- Pb6SbSnS8 in P1, middle pair: SevenNet-l3i5 (machine-learned potential) defect pairing energy (negative when pairing is favourable) 0.002 eV
- β-Cu2V2O7: HSE06 (remark: not the ground state) largest on-site spin moment 0.773 μB [experiment: Cu2V2O7 (Fdd2): ordered moment = 0.93 μB (for Cu, neutron diffraction)]
- RaPdO2 in Cmcm, orthorhombic, P_O defect, 1-in-16 replacement: mBEEF calculated highest occupied to lowest unoccupied eigenvalue gap 0.271 eV
- Ag2CdSiSSe3 in Cm, (010) surface, 4.1 Å film: HSE06 calculated minimum direct band gap 3.057 eV